DFT results

crystal & symmetry & system & observed & method & remark & result \\
\hline
Al5P4As & R3m & - & - & PET-OMat-S (machine-learned potential) & - & isotropic shear modulus μ (Hill approximation) 45.42 GPa; Young's modulus (Voigt–Reuss–Hill average) 114.3 GPa; elastic stiffness constant C11 147.7 GPa; elastic stiffness constant C12 49.32 GPa; elastic stiffness constant C13 39.82 GPa; elastic stiffness constant C33 157.8 GPa \\
Ru3Pt(100) surface & Imm2 & 4.1 Å thick film & - & DFT-PBEsol & - & work function 4.7 eV \\
NbAs2 & C2/m & (010) surface, 5.1 Å film & - & DFT-PBE & - & specific surface energy 1.6 J/m^2 \\
B2 ScAl & Pm-3m & substitutional Zr impurity at the Sc site, site fraction 1/16 & - & DFT-PBEsol & - & density of states N(E) averaged over approximately E_F ± 0.4 eV 0.516 states/eV per atom \\
W2SSe3 & Pmc2_1 & nanosheet, 1 layer thick & - & r²SCAN+D3(BJ) & - & mean nearest-neighbor separation 2.468 angstrom; thickness excluding van der Waals radii 3.384 angstrom; a-axis length 3.269 angstrom; b lattice parameter 5.658 angstrom \\
Al2NP & R-3m & substitutional S impurity at the P site, site fraction 1/7 & - & DFT-r2SCAN & - & density of states N(E) averaged over approximately E_F ± 0.4 eV 0.152 states/eV per atom \\
Cd4S3Te & Pmm2 & - & - & DFT-PBE & - & formation enthalpy -0.6 eV per atom \\
Ge2Si & Pmn2_1 & neutral Si-on-Ge antisite defect (next to 4 Ge), 24-atom supercell & - & HSE06@PBE & - & computed width of the largest electronic gap close to E_F 1.169 eV; computed energy gap between occupied and unoccupied states 1.169 eV \\
MnVO3 & R3c & - & - & DFT-PBEsol & - & formation enthalpy -1.9 eV per atom \\
antiperovskite Ca3NBi & Pm-3m & - & volume 23.36 Å³/atom (diffraction) & PET-OMAD-S (machine-learned potential) & - & volume 23 Å³/atom \\
Ta2Hf2CN3 & P-6m2 & substitutional W impurity at the Hf site, site fraction 1/8 & - & DFT (LDA) & doubtful: it includes the strain energy of another functional's geometry & substitution energy 3.5 eV \\
Au & Im-3m & neutral H interstitial, 32-atom cell & - & DFT-PBE & - & largest atomic shift in the host crystal 0.079 angstrom \\
TaNbW2Se8 & Pmm2 & - & - & r²SCAN+D3(BJ) & - & formation enthalpy -0.8 eV per atom \\
NaGaBr4 & Cmcm & - & - & PBE+D3(BJ) & - & a-axis length 10.24 angstrom; b lattice parameter 7.468 angstrom; lattice parameter c 10.30 angstrom; crystallographic density D_x 3.476 g/cm^3; mean nearest-neighbor separation 2.461 angstrom; avg. distance from Na to its 4 NNs 2.987 angstrom \\
disilicon dinitride oxide & - & film with its surfaces parallel to the (110) planes, t ≈ 9 Å, outermost N atoms replaced with As & - & DFT-PBEsol & - & electron affinity χ 4.6 eV \\
Nb2Cr2CN(010) surface & P2_1/m & 4.6 Å thick film & - & r²SCAN+rVV10 & doubtful & density of states N(E) averaged over approximately E_F ± 0.2 eV 0.498 states/eV per atom; spin polarization P close to the Fermi level 40.50 %; largest atomic spin magnetic moment 2.449 Bohr magnetons \\
orthorhombic plumbous oxide & - & nanosheet, 1 layer thick & - & DFT (LDA) & - & ionization potential 5.1 eV \\
InGaS3 & P1 & substitutional Pb impurity at the In site (4-fold site), site fraction 1/6 & - & DFT-r2SCAN & doubtful: it includes the strain energy of another functional's geometry & substitution energy 1.8 eV \\
beta-trisilicon tetranitride(0001) surface & - & 4.4 Å thick film & Si3N4 (amorphous): electron affinity 2 eV & DFT-PBE & - & electron affinity χ 4.6 eV \\
ThRu2Ge2 & I4/mmm & - & - & r²SCAN+SOC & - & density of states N(E) averaged over approximately E_F ± 0.4 eV 0.440 states/eV per atom \\
MgSnAs2(11-20) surface & R3m & 4.3 Å thick film & - & DFT-PBE & - & ionization potential 5.4 eV \\
In2AlGaO6 & R3 & - & - & DFT-PBEsol & - & relative permittivity ε_r (electronic contribution, averaged over directions) 4.440; direction-averaged n(0) 2.107; optical anisotropy Δn (n_e − n_o) -0.062 \\
Fe3Sn & P63/mmc & Ge substituting for Sn, 1 in 6 & - & r²SCAN+rVV10 & - & density of states N(E) averaged over approximately E_F ± 0.4 eV 0.516 states/eV per atom; spin polarization P close to the Fermi level -24.75 %; total magnetization of the cell 45.05 Bohr magnetons; largest atomic spin magnetic moment 2.617 Bohr magnetons \\
TiGeO4(010) surface & Cmmm & 6.4 Å thick film & - & DFT-r2SCAN & - & computed E_gap 2.2 eV \\
Be3HgS2Se2 & R3m & (11-20) surface, 9.1 Å film & - & DFT-PBEsol & - & specific surface energy 0.2 J/m^2 \\
TiCrC2(11-20) surface & R-3m & 8.8 Å thick film & - & DFT-PBEsol & doubtful & mean nearest-neighbor separation 1.982 angstrom; film thickness (nucleus to nucleus) 7.486 angstrom; min. internuclear distance 1.858 angstrom \\
PtNiSi2(110) surface & P4mm & 6.9 Å thick film & - & vdW-DF2 & doubtful: it includes the strain energy of another functional's geometry & specific surface energy 0.3 J/m^2 \\
InGaN2(11-20) surface & P3m1 & 5.0 Å thick film & In0.5Ga0.5N (alloy, wurtzite, P63mc): band gap 1.75 eV (film, 295 K, optical absorption) & HSE06@PBE & - & computed minimum direct band gap 1.592 eV \\
WMoN(110) surface & I4_1md & 7.5 Å thick film & - & DFT-PBEsol & - & work function 4.3 eV \\
Ga5AlN6 & P31m & neutral Ga vacancy (site 2 of 2), 36-atom cell, chemical potentials of the pure elements & - & PBE+D3(BJ) & doubtful: it includes the strain energy of another functional's geometry & formation enthalpy 7.7 eV \\
potassium bismuth disulfide & - & film with its surfaces parallel to the (11-20) planes, t ≈ 10 Å, outermost K atoms replaced with Na & - & HSE06@PBE & - & electron affinity χ 3.5 eV \\
NaLi7O4 & P-43m & Ag substituting for Na, 1 in 4 & - & DFT-PBE & - & substitution energy 2.3 eV \\